Computed values

At the HSE06 hybrid DFT level, Au4S3 (I41/amd, tetragonal) shows a mean density of states in a window of roughly ±0.4 eV centred on E_F of 0.358 states/eV per atom.

At the DFT (PBEsol) level, Sc2MnZn (Cmmm, orthorhombic) (spins parallel) shows a mean density of states in a window of roughly ±0.4 eV centred on E_F of 1.105 states/eV per atom, a spin polarization near E_F of -45.72 % and a largest on-site spin moment of 1.936 μ_B.

According to r2SCAN meta-GGA, Ir3Ge7-type trimolybdenum heptaantimonide (+2% uniaxial strain along [001]) has a mean density of states in a window of roughly ±0.4 eV centred on E_F of 0.788 states/eV per atom, an E(ε) − E(0) of 2.910 meV per atom and a stress along the uniaxial loading direction (positive for tension) of 2.079 GPa.

At the PBEsol+SOC level, RuTiTaO6 (P42nm, tetragonal) shows a mean density of states in a window of roughly ±0.4 eV centred on E_F of 0.355 states/eV per atom, a largest on-site spin moment of 0.743 μ_B and a largest magnitude of the atomic orbital moment μ_L of 0.044 μ_B.

According to r2SCAN-L, NbW3S3Se5 (P3m1, trigonal) (-1% biaxial strain in the (0001) plane) has a mean density of states in a window of roughly ±0.4 eV centred on E_F of 0.266 states/eV per atom.

At the r2SCAN meta-GGA level, RuPd3Ir2Si3 (Imm2, orthorhombic) shows a mean density of states in a window of roughly ±0.4 eV centred on E_F of 0.618 states/eV per atom and a configurational energy (Amm2 ordering taken as zero) of 1.237 meV per atom.

According to r2SCAN+rVV10, CaLa3Ni2Si2 (P1, triclinic) has a mean density of states in a window of roughly ±0.4 eV centred on E_F of 0.674 states/eV per atom.

According to optPBE-vdW, Ni5Ge (Cmme, orthorhombic) (spins ferromagnetic) has a mean density of states in a window of roughly ±0.4 eV centred on E_F of 1.376 states/eV per atom, a spin polarization near E_F of -11.55 % and a largest on-site spin moment of 0.174 μ_B.

At the DFT (PBEsol) level, spinel cobalt ferrite (Fd-3m, cubic) (at 3 GPa) (remark: doubtful: two programs disagree under PBEsol) shows a mean density of states in a window of roughly ±0.4 eV centred on E_F of 0.794 states/eV per atom and a spin polarization near E_F of -92.55 %.

At the DFT (PBEsol) level, bct indium metal shows a mean density of states in a window of roughly ±0.4 eV centred on E_F of 0.430 states/eV per atom.

At the HSE06 hybrid DFT level, Sc2W2BC2 (P1, triclinic) (-1.6% biaxial strain in the (001) plane) shows a mean density of states in a window of roughly ±0.4 eV centred on E_F of 0.315 states/eV per atom, an E(ε) − E(0) of 9.236 meV per atom and an average in-plane stress (tensile positive) of -7.111 GPa.

At the DFT (PBEsol) level, Hf2TiPd2Ni2Sb4 (Pm) (at 8 GPa) shows a mean density of states in a window of roughly ±0.4 eV centred on E_F of 0.396 states/eV per atom.

According to HSE06 hybrid DFT, Mg4Pd2GaAl (P-6, hexagonal) (remark: doubtful: the k-mesh, or the interpolation on it, may be too coarse) has a mean density of states in a window of roughly ±0.4 eV centred on E_F of 0.276 states/eV per atom.

According to WC, ZrMn6Ge6 (P6/mmm, hexagonal) (spins parallel) has a mean density of states in a window of roughly ±0.4 eV centred on E_F of 0.497 states/eV per atom and a largest on-site spin moment of 2.171 μ_B. In experiments on ZrMn6Ge6 (P6/mmm), the ordered moment is 2.15 μB (for Mn, 2 K, neutron powder diffraction).

According to GAM, CeIn2 (Cmmm, orthorhombic) has a mean density of states in a window of roughly ±0.4 eV centred on E_F of 2.674 states/eV per atom and a largest on-site spin moment of 1.279 μ_B.

At the AM05 level, Ca3PtPd8 (R-3m, rhombohedral) shows a mean density of states in a window of roughly ±0.4 eV centred on E_F of 0.624 states/eV per atom.

According to DFT (PBEsol), ScCrO4 (I41/amd, tetragonal) (started as I41/amd) has a mean density of states in a window of roughly ±0.4 eV centred on E_F of 0.407 states/eV per atom and a spin polarization near E_F of 89.26 %.

According to rev-vdW-DF2, SnPt4Te10 (C2/m, monoclinic) (at 3 GPa) has a mean density of states in a window of roughly ±0.4 eV centred on E_F of 0.407 states/eV per atom.

According to r2SCAN meta-GGA, Cu2CdSnS3Se (Cm, monoclinic) (Cm order with 50% unlike pairs) has a mean density of states in a window of roughly ±0.4 eV centred on E_F of 0.238 states/eV per atom and a relative energy vs. the Cm ordering with 67% heteroatomic pairs of 80.65 meV per atom.

At the r2SCAN meta-GGA level, PbSn2HgTe4 (Imma, orthorhombic) (Imma order with 62% unlike pairs) shows a mean density of states in a window of roughly ±0.4 eV centred on E_F of 0.325 states/eV per atom and a configurational energy (P2/m ordering taken as zero) of 1.613 meV per atom.

According to r2SCAN meta-GGA, TaPtSi (Pnma, orthorhombic) has a mean density of states in a window of roughly ±0.4 eV centred on E_F of 0.480 states/eV per atom.

At the MGGAC level, HfSnSe2Te2 (P3m1, trigonal) (on the lattice of HfTiSe2Te2) shows a mean density of states in a window of roughly ±0.4 eV centred on E_F of 0.208 states/eV per atom.

According to EV93, La3VSb5 (P63/mcm, hexagonal) (remark: doubtful) has a mean density of states in a window of roughly ±0.4 eV centred on E_F of 0.567 states/eV per atom.

At the r2SCAN meta-GGA level, Hf3Nb4N7 (C2/m) shows a mean density of states in a window of roughly ±0.4 eV centred on E_F of 0.214 states/eV per atom, a polycrystalline shear modulus in the Voigt-Reuss-Hill approximation of 153.5 GPa, a VRH-averaged elastic modulus E of 389.0 GPa, a ν_VRH of 0.267, an aggregate compressional wave velocity V_P of 6.751 km/s and a shear sound speed (polycrystalline) of 3.804 km/s.